DFT results

1. Ge3 N8 Si3 in P-6, C incorporated on the N sublattice (next to 3 Ge), 1 out of 16: MS2 net spin moment of the cell 1 μB, largest spin moment on one atom 0.246 μB
2. Cd1 Mg1 Se2 in P3m1, (11-20) surface plane, t_film = 4.3 Å: GGA-PBE surface energy 0.28 J/m²
3. tetragonal germania, (100) surface plane, t_film = 9.0 Å: GGA-PBE electron affinity 6.39 eV
4. Al4 Cu2 Pt1 Ru1 in Cmm2: LDA density of states within about 0.4 eV of the Fermi level 0.098 states/eV per atom
5. cobalt in Fm-3m: GGA-PBEsol density of states within about 0.4 eV of the Fermi level 1.142 states/eV per atom, spin polarisation near the Fermi level -60.56 %, largest spin moment on one atom 1.669 μB [experiment: Co (cubic close-packed (fcc), nanocrystalline, Fm-3m): ordered moment = 1.8 μB (film, 21.6 nm, for Co, 300 K, SQUID magnetometry)]
6. tetragonal perovskite strontium hafnate, N incorporated on the O sublattice (6-fold site), 1 out of 18: GGA-PBEsol net spin moment of the cell 1 μB, largest spin moment on one atom 0.465 μB
7. Bi2 S1 Sb2 Se1 Te4, neutral Te vacancy (site 4 of 4) in a sheet, periodic cell with 20 atoms: r2SCAN+D3(BJ) (remark: doubtful) electron affinity 5.06 eV
8. Co1 Pt3 Si4 in Cmc21: PET-OMat-S (machine-learned potential) bulk modulus 178 GPa
9. Fe3 Ni2 in C2/m: EAM (force field) volume 11.4 Å³ per atom
10. Zn2GeS4 in I-42m: PET-MAD-S 1.6 (machine-learned potential) volume 21.3 Å³ per atom
11. cadmium antimonide in Pbca, (010) surface plane, t_film = 12.4 Å: GGA-PBEsol surface energy 0.39 J/m²
12. molybdenum diselenide in P63/mmc, with -2% equibiaxial strain applied parallel to (0001): HSE theoretical widest gap near the Fermi level 1.308 eV, theoretical gap between filled and empty levels 1.308 eV [experiment: unstrained MoSe2 (P63/mmc): band gap = 1.1 eV (indirect)]
13. Mg3 S8 Zn5 in Pm: LDA lattice constant a 6.632 Å, lattice constant b 3.821 Å, lattice constant c 12.53 Å, density 3.433 g/cm³, mean distance to the nearest neighbour 2.318 Å, β of the conventional cell 90.01 °
14. As2 Ga1 In2 N1 in I-4m2, (100) surface plane, t_film = 6.0 Å: GGA-PBE work function 4.54 eV
15. Al3 O6 Y1 in R3, neutral O vacancy (4-fold site), 40-atom simulation cell, with respect to the elemental phases: SevenNet-0 (machine-learned potential) defect formation energy 7.16 eV
16. Au1 Cu2 Sn1 in Cmcm, (001) surface plane, t_film = 6.6 Å: PBE+D3(BJ) (remark: doubtful: it includes the strain energy of another functional's geometry) surface energy 1.59 J/m²
17. InAlN2 in P3m1: GGA-PBE (remark: doubtful: it includes the strain energy of another functional's geometry) energy of formation -0.53 eV per atom
18. wurtzite zinc sulphide: PBE+D4 theoretical widest gap near the Fermi level 2.265 eV, theoretical gap between filled and empty levels 2.265 eV [experiment: band gap = 3.91 eV (2H, 2 K, gap at Gamma)]
19. TaSn3Se8 in P2/m: PBE+D3(BJ) theoretical band gap 0.00 eV
20. Al2 Ga1 In1 Se1 Te3 in Immm, (010) surface plane, t_film = 11.7 Å: r²SCAN density of states within about 0.2 eV of the Fermi level 0.388 states/eV per atom
21. ZnCd3O4 in Pm-3m: optB88-vdW bulk modulus 155 GPa
22. monoclinic sodium hydroxide in P21/m, neutral Na vacancy, periodic cell with 24 atoms: GGA-PBEsol mean outward shift of the defect site's first shell of neighbours -0.148 Å, largest shift of a host atom 0.997 Å
23. Al1 Ga1 O3 in R3m, 2D form, 3 layers thick: SevenNet-0+D3(BJ) (machine-learned potential) cleavage energy 1.22 J/m²
24. CdHgSSe in P3m1, (11-20) surface, 4.2 Å film: MACE-MPA-0 (machine-learned potential) surface energy 0.14 J/m²